DFT results

C₄H₆I₂N₂Zn (Cmcm, No. 63), at 8 GPa | HSE06+D3 | volume 12.3 Å³/atom; vs experimental value: C4H6I2N2Zn (Cmcm) at ambient pressure: volume = 17.37 Å³/atom (220 K, diffraction)